DFT results

1T-platinum disulfide [P-3m1, no. 164]
functional: r2SCAN, corrected for spin-orbit coupling
calculated direct band gap: 1.41 eV

AlB2-type vanadium diboride
functional: BEEF-vdW
unit-cell edge length a: 2.995 Å
lattice parameter c: 3.029 Å
observed: a = 2.998, c = 3.057 Å (AlB2 type)

spinel cadmium chromium sulfide [Fd-3m, no. 227], at the r2SCAN geometry
functional: HSE06
remark: on the structure from r²SCAN, of the electrons alone, at long wavelengths
real part of the refractive index: 2.70
birefringence δ: 0.000
observed: refractive index 2.97 (polycrystal, at 1500 nm, hot-pressed)

olivine-type cadmium orthogermanate [Pnma, no. 62]
functional: optB86b-vdW
mean atomic volume: 13.9 Å³ per atom
observed: volume 13.54 Å³/atom (diffraction)

wolframite-type iron tungstate
functional: r2SCAN
unit-cell edge length a: 4.687 Å
cell length b: 5.703 Å
lattice parameter c: 4.948 Å
unit-cell angle β: 89.46 °
observed: a = 4.742, b = 5.722, c = 4.971 Å (synchrotron powder XRD, on the paper's own axes)

CrBr3 [R-3]
functional: BEEF-vdW
formation energy per atom: -0.85 eV atom⁻¹
observed: formation enthalpy -433 kJ/mol (298 K)

RbPSe6 [Pca2_1, no. 29]
functional: B3LYP
remark: it relaxed far from the starting structure
calculated energy band gap: 2.95 eV

gamma-indium monoselenide [R3m, no. 160]
functional: LDA
unit-cell edge length a: 3.973 Å
lattice parameter c: 24.388 Å
observed: a = 4 Å (rhombohedral, X-ray diffraction)

niobium tin carbide MAX phase
functional: PBEsol
unit-cell edge length a: 3.229 Å
lattice parameter c: 13.771 Å
observed: a = 3.2, c = 13.8 Å

ordered scheelite-type bismuth iron molybdate
functional: HSE06+D3
remark: D3 may have made this false
mean atomic volume: 13.4 Å³ per atom

bixbyite In2O3 [Ia-3]
functional: rVV10
unit-cell edge length a: 10.323 Å
observed: a = 10.117 Å (bixbyite)

A15 triniobium aluminide [Pm-3n, no. 223], at the r2SCAN geometry
functional: RPA
formation energy per atom: -0.19 eV atom⁻¹
observed: formation enthalpy -77 kJ/mol (powder, 298 K, Knudsen effusion vapour pressure)